According to HSE06+D3, CdBaI4 (P4/nbm, No. 125) has a calculated band gap of 3.65 eV. According to DFT-HSE06, BaSnPoO6 (P312) has a calculated band gap of 3.14 eV. According to DFT-HSE06, V2Na4O7 (C2, No. 5) has a calculated band gap of 5.20 eV. At the r2SCAN+rVV10 level, NiPdO4 (P2/c) shows a calculated band gap of 0.00 eV. According to HSE06+D3, InZnIO6 (P321, No. 150) has a calculated band gap of 3.28 eV. According to DFT-r2SCAN, PbCa2F8 (C2/m, No. 12) has a calculated band gap of 3.40 eV. According to DFT-HSE06, LaTeCl (Pmmn) has a calculated band gap of 2.62 eV. According to r2SCAN+rVV10, HgCdGeS4 (I-4) has a calculated band gap of 1.69 eV. According to DFT-HSE06, InAlS2 (C2/c) has a calculated band gap of 0.94 eV. According to r2SCAN+rVV10, Bi2Th (P4/nmm, No. 129) has a calculated band gap of 0.00 eV. According to r2SCAN+D4, Zn2SbI (P-3m1) has a calculated band gap of 0.00 eV. At the DFT-HSE06 level, ThN2H2 (P2_1/m, No. 11) shows a calculated band gap of 3.71 eV. At the an optimally tuned hybrid with spin-orbit coupling level, YLiTe2 (I4_1/amd, No. 141) shows a calculated band gap of 1.63 eV. According to DFT-r2SCAN, CaAu2Si2 (I4/mmm) has a calculated band gap of 0.00 eV. At the DFT-HSE06 level, rosiaite-type SrSb2O6 shows a calculated band gap of 4.83 eV. In experiments on it, the band gap is 5.0 eV (powder, optical). At the HSE06+D3 level, Tl6Se2IBr (Pmn2_1, No. 31) shows a calculated band gap of 1.20 eV. At the r2SCAN+rVV10 level, Li4SnS4 (I-42m) shows a calculated band gap of 3.19 eV. In experiments on Li4SnS4 (orthorhombic, Pnma), the band gap is 3.54 eV. According to HSE06+D3, BeCdSiTe4 (I-4, No. 82) has a calculated band gap of 1.43 eV. According to DFT-r2SCAN, GaVCo2 (Fm-3m, No. 225) has a calculated band gap of 0.00 eV. At the DFT-HSE06 level, scheelite-type HfSiO4 (I41/a) shows a calculated band gap of 6.75 eV. In the lab, HfSiO4 (amorphous) shows a band gap of 6.0 eV. At the DFT-HSE06 level, Sc2CuTlSe4 (R3m, No. 160) shows a calculated band gap of 1.33 eV. At the GW (G₀W₀@r2SCAN) level, BeLi2O2 (I-42d, No. 122) shows a calculated band gap of 9.98 eV. According to DFT-r2SCAN, hcp Y (spin-paired calculation) has a calculated band gap of 0.00 eV. When Y (α, P63/mmc) is measured, the band gap is 0 eV (a metal, no gap). At the DD-r2SCANH with spin-orbit coupling level, CuY2CsO4 (P-6m2, No. 187) shows a calculated band gap of 4.11 eV. According to DFT-r2SCAN, CdRh2Te (P4/nmm, No. 129) has a calculated band gap of 0.00 eV. At the DFT-HSE06 level, BiCs2F5 (P-1, No. 2) shows a calculated band gap of 6.53 eV. At the r2SCAN+rVV10 level, Tl3SbO3 (P213) shows a calculated band gap of 1.99 eV. According to HSE06+D3, In2MgSe4 (R3m, No. 160) has a calculated band gap of 1.11 eV. At the DFT-HSE06 level, spinel ZnY2S4 shows a calculated band gap of 1.64 eV. At the r2SCAN+rVV10 level, WV (Cmmm, No. 65) shows a calculated band gap of 0.00 eV. At the DFT-HSE06 level, AlSbO4 (P-42_1m, No. 113) shows a calculated band gap of 3.66 eV. According to r2SCAN+rVV10, Cs6Pb2O5 (C2/m) has a calculated band gap of 2.32 eV.